Simulation summary

- AlMo<sub>5</sub>Ni<sub>6</sub> [Immm], at the lattice parameters of Fe<sub>5</sub>Ni<sub>6</sub>Al: r2SCAN meta-GGA density of states within about 0.4 eV of the Fermi level 0.813 states/eV per atom
- AlGaRb<sub>2</sub>S<sub>4</sub> [C2]: r2SCAN meta-GGA (remark: doubtful: this method may have relaxed the cell to another structure than the given one) mean electron effective mass 0.40 electron masses
- Ag<sub>3</sub>Au<sub>2</sub>In<sub>2</sub>Ni [Amm2]: r2SCAN+rVV10 (remark: doubtful: it includes the strain energy of another functional's geometry) formation energy -0.05 eV per atom
- MgN<sub>2</sub>Zr [P3m1]: DFT (PBEsol) shear modulus (Hill average) 65.53 GPa, Young's modulus (Hill average) 174.7 GPa, elastic constant C11 336.6 GPa, elastic constant C12 123.3 GPa, elastic constant C13 76.48 GPa
- CoNi [R-3m], at 9 GPa: r2SCAN meta-GGA net magnetic moment 1.23 μB per atom [expt.: CoNi (alloy, Fm-3m) at ambient pressure: saturation moment per atom = 1.235 μB (magnetic induction)]
- FeMn [P-6m2], P-6m2 ordering, 56% unlike pairs: MACE-MPA-0 (machine-learned potential) formation energy 0.12 eV per atom
- Ba<sub>2</sub>CaO<sub>3</sub> [P-3m1]: HSE06 hybrid DFT volume 18.6 Å³ per atom
- C<sub>2</sub>CrN<sub>2</sub>W<sub>3</sub> [P3m1]: MACE-MPA-0 (machine-learned potential) formation energy -0.09 eV per atom
- GaHf<sub>4</sub>O<sub>8</sub> [F-43m], -1.5% isotropic strain within the (001) plane: r2SCAN meta-GGA density of states within about 0.4 eV of the Fermi level 0.220 states/eV per atom, energy relative to the unstrained cell 2.674 meV/atom, mean in-plane stress, positive in tension -1.653 GPa
- Li2LaYS4 [I-4m2]: HSE06 hybrid DFT calculated band gap 3.06 eV
- Mo<sub>5</sub>NbW<sub>4</sub> [P4/mmm], -2% [001] uniaxial strain: SCAN+rVV10 density of states within about 0.2 eV of the Fermi level 0.541 states/eV per atom
- AlAsIn<sub>4</sub>P<sub>4</sub> [R3m]: r2SCAN+rVV10 (remark: doubtful: it includes the strain energy of another functional's geometry) formation energy -0.40 eV per atom